DFT results

Sn$_{3}$Ge$_{2}$Pb (Imm2, No. 44) was studied in PBE+SOC, where its calculated band gap equals 0.00 eV. MgNiZn8O10 (Cm) was studied in PBE+U, where its largest spin moment on one atom equals 1.810 μB. Sc2Bi2As3I3 (C2/m) was studied in WC (remark: doubtful: it includes the strain energy of another functional's geometry), where its formation energy equals -0.74 eV per atom. Within r²SCAN, NiPtGeSi (Pm, No. 6) (remark: doubtful: it includes the strain energy of another functional's geometry) is found to have a formation energy of -0.46 eV per atom. zinc-blende InSb (F-43m) (+2% biaxial strain in the (111) plane) was studied in PET-OMat-S (machine-learned potential), where its volume equals 37.5 Å³ per atom. When unstrained InSb (F-43m) is measured, the volume is 33.98 Å³/atom (diffraction). Within r2SCAN0, Sc$_{3}$GaN$_{4}$ (Pmmm, No. 47) is found to have a calculated band gap of 2.58 eV. Gd2SiWO8 (I-4) (at 8 GPa) was studied in GGA-PBEsol, where its lattice constant a equals 5.013 Å, its lattice constant c equals 10.81 Å, its density equals 7.998 g/cm³, its mean distance to the nearest neighbour equals 1.821 Å, its shortest distance from Gd to its first shell of neighbours equals 2.267 Å and its longest distance from Gd to its first shell of neighbours equals 2.413 Å. MgCdSe$_{2}$ (P6$_{3}$mc, No. 186) (same cell size and shape as MgZnSe$_{2}$) was studied in GGA-PBE, where its calculated smallest direct gap equals 1.583 eV. Rb$_{2}$SiF$_{6}$ (Fm$\bar{3}$m, No. 225) (uniaxial strain ∥ [111]: -0.5%) was studied in GGA-PBEsol, where its energy relative to the unstrained cell equals 0.039 meV/atom and its uniaxial stress, positive in tension equals -0.085 GPa. GeSi$_{2}$N$_{4}$ (Pm, No. 6) (uniaxial strain ∥ [100]: +1.5%) was studied in GFN1-xTB (tight binding), where its hole mass (harmonic mean over directions) equals 1.944 m_e, its energy relative to the unstrained cell equals 1.307 meV/atom and its uniaxial stress, positive in tension equals 2.420 GPa. CsBiF6 (R-3) was studied in HSE06@PBE, where its calculated smallest direct gap equals 5.067 eV. Within LAK, TiO2 (P3221) is found to have an electron effective mass of 1.29 electron masses. In the lab, TiO2 (anatase, I41/amd) shows an electron mass of 1 m_e (smallest effective mass, slightly oxygen-deficient). A two-dimensional (2D) nanosheet of GeBi$_{2}$Te$_{4}$ (biaxially strained in plane by +0.5%) was studied in GGA-PBEsol (remark: doubtful), where its electron affinity equals 4.31 eV. Within MACE-MPA-0 (machine-learned potential), Cs2Na2Sb2O5 (Cm) (remark: without LO-TO splitting) is found to have a highest zone-center phonon of 678 cm⁻¹. Within r²SCAN, ε-ZrH$_{2}$ is found to have a volume of 9.1 Å³ per atom. When ZrH2 (I4/mmm) is measured, the volume is 9.25 Å³/atom (diffraction). NaAlSTe (Pmm2) was studied in MACE-MPA-0 (machine-learned potential), where its lowest optical phonon at the zone centre (negative if imaginary) equals 44.57 cm⁻¹. In$_{3}$AlP$_{2}$As$_{2}$ (Cm, No. 8) (-2% (001) biaxial strain) was studied in GGA-PBEsol, where its calculated smallest direct gap equals 0.595 eV. Ge$_{7}$Sn (P3m1, No. 156) (+1.5% (0001) biaxial strain) was studied in GFN1-xTB (tight binding), where its lowest optical phonon at the zone centre (negative if imaginary) equals 33.12 cm⁻¹. Within MACE-MPA-0 (machine-learned potential), VWO$_{5}$ (I4mm, No. 107) is found to have a volume of 17.5 Å³ per atom. PtPdSe$_{4}$ (P2/m, No. 10) was studied in rSCAN (remark: doubtful: it includes the strain energy of another functional's geometry), where its formation energy equals -0.35 eV per atom. Tl$_{3}$AsS$_{3}$ (R3m, No. 160) was studied in GGA-PBEsol, where its lowest optical phonon at the zone centre (negative if imaginary) equals 23.91 cm⁻¹. Within GGA-PBEsol, La2ScTaO7 (Cmmm) (on the lattice of La2LuTaO7) is found to have an electron effective mass of 1.67 electron masses. CoV$_{2}$ (Fm$\bar{3}$m, No. 225) was studied in GGA-PBE, where its density of states within about 0.2 eV of the Fermi level equals 1.777 states/eV per atom and its mean Fermi velocity equals 2.202 10⁵ m/s. Within PBE+D3(BJ), cubic SrF$_{2}$ ((110)-plane biaxial strain: +2.4%, cell clamped out of plane) is found to have an energy relative to the unstrained cell of 8.819 meV/atom and a mean in-plane stress, positive in tension of 3.312 GPa. Within GGA-PBEsol, a sheet of FeCuO4 is found to have a mean distance to the nearest neighbour of 1.841 Å, a height between the outermost atoms of 2.205 Å, a lattice constant a of 2.740 Å, a lattice constant b of 5.438 Å and a mean distance from the Cu site to its 6 nearest neighbours of 2.058 Å. Mn$_{2}$Al$_{2}$PbSi (P4mm, No. 99) was studied in MACE-MPA-0 (machine-learned potential) (remark: without LO-TO splitting), where its highest zone-center phonon equals 302 cm⁻¹. Within RPBE, zinc-blende HgSe (F$\bar{4}$3m, No. 216) (same cell size and shape as CdSe) is found to have a shear modulus (Hill average) of 12.78 GPa, a Young's modulus (Hill average) of 35.26 GPa and an elastic constant C44 of 21.12 GPa. In the lab, unstrained HgSe (F-43m) shows a shear modulus of 14.8 GPa (isotropic average of measured elastic constants) and a C44 of 22.7 GPa (ultrasonic wave velocities). MgZnO2 (P3m1) (+0.5% biaxial strain in the (0001) plane) was studied in LDA+U, where its calculated band gap equals 2.21 eV. Experiment gives Mg0.5Zn0.5O (alloy) a band gap of 4.5 eV (film). Within GGA-PBEsol, NiIn$_{3}$ (Pm$\bar{3}$m, No. 221) is found to have a density of 8.555 g/cm³, a mean distance to the nearest neighbour of 3.025 Å, a lattice constant a of 4.277 Å and a shortest distance from Ni to another atom of 3.025 Å. CaPt$_{2}$Al$_{9}$ (P6/mmm, No. 191) was studied in GGA-PBE, where its lattice constant a equals 8.212 Å, its lattice constant c equals 3.933 Å, its density equals 4.865 g/cm³, its mean distance to the nearest neighbour equals 2.635 Å, its shortest distance from Ca to its first shell of neighbours equals 3.478 Å and its longest distance from Ca to its first shell of neighbours equals 3.478 Å. Within GGA-PBEsol, Ti$_{2}$SiGe (Pmma, No. 51) (+3% (100) biaxial strain) is found to have a lattice constant a of 6.279 Å, a lattice constant b of 3.596 Å, a lattice constant c of 6.185 Å, a density of 4.672 g/cm³, a mean distance to the nearest neighbour of 2.595 Å and a shortest distance from Ge to its first shell of neighbours of 2.596 Å. WTeO$_{6}$ (P4/mmm, No. 123) was studied in SCAN (remark: doubtful), where its density of states within about 0.2 eV of the Fermi level equals 0.046 states/eV per atom.